{"compound": "Cl₄CrLi₂", "space_group": "Imma", "expt.": "Cl4CrLi2 (C2/c): volume 20.39 Å³/atom (diffraction)", "method": "r2SCAN+U", "volume [Å³/atom]": 20.5}
{"compound": "ScNbB3", "space_group": "Cmcm", "method": "r²SCAN", "bulk modulus [GPa]": 230}
{"compound": "S₂SeZr", "space_group": "Pm", "method": "r2SCAN+rVV10", "volume [Å³/atom]": 21.8}
{"compound": "Al₃CuZr₂", "space_group": "P6₃/mmc", "system": "NSP calculation", "method": "r²SCAN", "formation energy [eV/atom]": -0.56}
{"compound": "RhIn6", "space_group": "Pmn21", "method": "PBEsol", "density [g/cm³]": 7.93, "states at Fermi level [per eV per atom]": 0.38}
{"compound": "As₂CrLa", "space_group": "P4/nmm", "method": "PBE", "magnetic moment [μB/atom]": 0.00}
{"compound": "CuLaPd", "space_group": "Pnma", "method": "r²SCAN", "magnetic moment [μB/atom]": 0.00}
{"compound": "Ga₄Mn₄Ni₇", "space_group": "P4̄3m", "method": "r²SCAN", "largest atomic moment [μB]": 3.63, "magnetisation [T]": 1.14, "size of the spin polarisation at Fermi level [%]": 50, "lead of parallel spins over the best other order [meV per magnetic atom]": 28}
{"compound": "Cd₃MnTe₄", "space_group": "Pmm2", "method": "r2SCAN+rVV10", "formation energy [eV/atom]": -0.52}
{"compound": "SnY", "space_group": "Cmcm", "system": "compare: elements", "method": "RPBE", "band gap in RPBE [eV]": 0.00}
{"compound": "GdI₆Y", "space_group": "R3", "method": "r2SCAN+rVV10", "largest atomic moment [μB]": 7.01, "magnetisation [T]": 0.24, "lead of parallel spins over the best other order [meV per magnetic atom]": 0.0}
{"compound": "BaF₆Th", "space_group": "P6̄m2", "method": "HSE06", "calculated band gap [eV]": 7.50}